| Formula | Space group | Case | Functional | Remark | Result | experiment |
|---|---|---|---|---|---|---|
| La2Cu2Al5Ga | Amm2 | - | DFT (PBEsol) | - | longitudinal speed of sound in a polycrystal 5.596 km/s; transverse speed of sound in a polycrystal 3.309 km/s; elastic Debye temperature 408.8 K | - |
| Li4AgAu3S4 | C2/m | - | DFT (PBEsol) | - | volume 18.6 Å³ per atom | - |
| Rh3Ni2 | C2/m | - | PET-OMat-S (machine-learned potential) | without LO-TO splitting | highest zone-center phonon frequency 232 cm⁻¹ | - |
| BaMgPd2 | R-3m | - | r2SCAN meta-GGA | - | volume 25.2 Å³ per atom | - |
| Zn4SnGeO8 | F-43m | - | rigid-ion Morse (force field) | - | lowest optical phonon at the zone centre (negative if imaginary) 129.9 cm⁻¹ | - |
| ZrTi2AgN | P4/mmm | +2% uniaxial strain along [110], other dimensions held | HSE06 hybrid DFT | - | calculated band gap 0.00 eV | - |
| Zn5SSe4 | R3m | - | HSE06 hybrid DFT | - | lowest optical phonon at the zone centre (negative if imaginary) 39.23 cm⁻¹ | - |
| ScInAl2N4 | R-3m | - | HSE06 hybrid DFT | - | calculated smallest direct gap 3.617 eV | - |
| Ta2NbSi | Ama2 | ε_biax = -0.5% in the (010) plane | HSE06 hybrid DFT | - | volume 16.5 Å³ per atom | - |
| LiO2Cl | C2/c | - | DFT (PBEsol) | - | bulk modulus 33 GPa | - |
| Sc3ZnC | P6_3/m | at the lattice parameters of Sc3ZnO | r2SCAN meta-GGA | - | density of states within about 0.2 eV of the Fermi level 0.630 states/eV per atom | - |
| WRh2Al | P4/mmm | - | r2SCAN meta-GGA | - | volume 13.9 Å³ per atom | - |
| V3In | Pm-3n | at 6 GPa | DFT (PBEsol) | - | density of states within about 0.2 eV of the Fermi level 1.887 states/eV per atom | - |
| CdZn3SiO6 | R3m | - | DFT (PBEsol) | without LO-TO splitting | highest zone-center phonon frequency 647 cm⁻¹ | - |
| SrMg2PtGe | I4mm | - | r2SCAN meta-GGA | - | resistivity from phonons at 300 K (in the basal plane) 29.82 μΩ cm; resistivity from phonons at 300 K (along c) 7.770 μΩ cm; electron-phonon coupling constant λ 0.285; electrons' mean free path at 300 K 12.73 nm | - |
| MgCd3Te4 | Pmm2 | - | DFT (PBEsol) | doubtful | static dielectric constant 10.6 | - |
| Nb2Si3C5 | R3m | - | DFT (PBEsol) | - | formation energy -0.01 eV per atom | - |
| HgMg3Te4 | Amm2 | under uniaxial strain of +2% in the [001] direction, other dimensions fixed | DFT-LDA | - | energy relative to the unstrained cell 2.036 meV/atom; uniaxial stress, positive in tension 0.968 GPa | - |
| In3Al2P3As2 | Imm2 | - | DFT (PBEsol) | - | calculated smallest direct gap 0.782 eV | - |
| MgZn2Se3 | P3m1 | - | PET-OMat-S (machine-learned potential) | without LO-TO splitting | highest zone-center phonon frequency 299 cm⁻¹ | - |
| K2HfH6 | P-62m | - | TM | - | volume 12.1 Å³ per atom | - |
| NbTiMn4 | F-43m | - | mBEEF | doubtful | formation energy 0.04 eV per atom | - |
| β-As2Te3 | R-3m | under uniaxial strain of -4.5% in the [0001] direction, other dimensions fixed | HSE06+D3(BJ) | - | calculated band gap 0.00 eV | unstrained As2Te3 (monoclinic, C2/m): band gap 1.0 eV (0 K) |
| half-Heusler MgAuSn | F-43m | - | DFT-LDA | - | volume 21.4 Å³ per atom | volume 21.95 Å³/atom (diffraction) |